DFT results

Within MACE-MPA-0 (machine-learned potential), monoclinic SnIn6 in No. 12 (+0.75% biaxial strain in the (001) plane) (remark: doubtful: it relaxed to a cell whose proportions differ from the given one's by over 8%) is found to have a strain energy per atom of 0.217 meV/atom and an avg. in-plane stress (+ = tension) of 0.178 GPa. trigonal HgCdAsCl in No. 156 (at 0.5 GPa) was studied in revPBE+D3(BJ), where its N(E) within ~0.2 eV of E_F equals 0.159 states/eV per atom. rhombohedral AlNi2PtCu4 in No. 166 was studied in PET-OMat-S (machine-learned potential), where its formation energy from the elements equals -0.1 eV/atom. Within MACE-MPA-0 (machine-learned potential), orthorhombic ordered Hf0.5Ti0.5N in No. 59 is found to have a lowest zone-centre optic mode frequency (negative when imaginary) of 131.7 cm⁻¹. tetragonal Cs3HI2 in No. 123 was studied in r2SCAN+D3(BJ) (remark: doubtful: it includes the strain energy of another functional's geometry), where its formation energy from the elements equals -1.3 eV/atom. Within PBEsol+D3(BJ), hexagonal AuLuGe in No. 186 is found to have an average volume per atom of 19 Å3/atom. As measured, it has a volume of 19.68 Å³/atom (diffraction). Within PBE, β-Si3N4 (+2.4% uniaxial strain along [0001]) is found to have an average volume per atom of 11 Å3/atom. Experimentally, unstrained Si3N4 (P63/m) has a volume of 10.42 Å³/atom (diffraction). Within PBE+D3(BJ), Ag2FCl in P4/mmm is found to have a theoretical direct band gap of 2.043 eV. Within MACE-MPA-0 (machine-learned potential), tetragonal SnZrBa2O6 in No. 123 is found to have an average volume per atom of 15 Å3/atom. rhombohedral LiInH2F2 in No. 160 (on the lattice of YLiH2F2) was studied in PBE+D3(BJ), where its average nearest-neighbour interatomic distance equals 2.005 Å and its mean distance between the indium site and the 8 closest atoms equals 2.191 Å. Within r2SCAN, orthorhombic BaTeF6 in No. 43 (-2% uniaxial strain along [010]) is found to have an average volume per atom of 16 Å3/atom. As measured, unstrained BaTeF6 (Fdd2) has a volume of 16.11 Å³/atom (diffraction). Within PBEsol, O3-RhNaO2 (-0.75% biaxial strain in the (0001) plane) is found to have a lowest zone-centre optic mode frequency (negative when imaginary) of 176.9 cm⁻¹, a ⟨ε_∞⟩ of 6.668 and a long-wavelength index of refraction (isotropic average) of 2.582. stannite HgCu2GeS4 (+2.25% uniaxial strain along [110]) was studied in r2SCAN, where its theoretical VBM–CBM gap equals 0.2 eV. Experimentally, unstrained HgCu2GeS4 (high-temperature orthorhombic, Pmn21) has a band gap of 1.6 eV. monoclinic InCuI4 in No. 10 (at 1.5 GPa) was studied in r2SCAN+D3(BJ), where its lattice parameter a equals 6.542 Å, its lattice constant b equals 4.084 Å, its lattice parameter c equals 7.012 Å, its crystal density equals 6.082 g/cc, its average nearest-neighbour interatomic distance equals 2.840 Å and its mean distance between the indium site and the 6 closest atoms equals 2.913 Å. monoclinic Ge3Si2C in No. 8 (+1.5% shear strain between [001] and [010]) was studied in AM05, where its theoretical VBM–CBM gap equals 0.0 eV. hexagonal MoSSe in No. 187 was studied in GFN1-xTB (tight binding) (remark: doubtful: it relaxed to a cell whose proportions differ from the given one's by over 8%), where its theoretical VBM–CBM gap equals 0.5 eV. In experiments on MoSSe (Janus 1H monolayer, P3m1), the optical gap is 1.75 eV (monolayer, 77 K, photoluminescence). trigonal AlGa2P3 in No. 156 (-1% uniaxial strain along [0001]) was studied in PBEsol, where its theoretical direct band gap equals 1.809 eV. cubic Co3O4 (+1.5% uniaxial strain along [001]) was studied in PET-MAD-S 1.6 (machine-learned potential), where its average volume per atom equals 9 Å3/atom. Measurements on unstrained Co3O4 (Fd-3m) find a volume of 9.43 Å³/atom (296 K, diffraction). BaSrTi2O6 in Fm-3m (+3% biaxial strain in the (001) plane) was studied in PBE, where its average volume per atom equals 13 Å3/atom. Within LDA, GaScBN3 in P3m1 (on the lattice of GaAlBN3) (remark: doubtful) is found to have a conduction-band effective mass of 1.49 m_e. CrTiCN in R3m was studied in PBEsol (remark: not the ground state), where its formation energy from the elements equals -0.8 eV/atom. Na4FeO3 in Cc (+1% uniaxial strain along [001]) was studied in PBEsol, where its conduction-band effective mass equals 0.45 m_e. 2H-AlCuO2 was studied in optB88-vdW, where its average volume per atom equals 10 Å3/atom. In experiments on it, the volume is 9.99 Å³/atom (diffraction). trigonal ordered Ga0.5Al0.5Sb in No. 156 (-1.5% biaxial strain in the (11-20) plane) was studied in PET-OMat-S (machine-learned potential), where its average volume per atom equals 30 Å3/atom.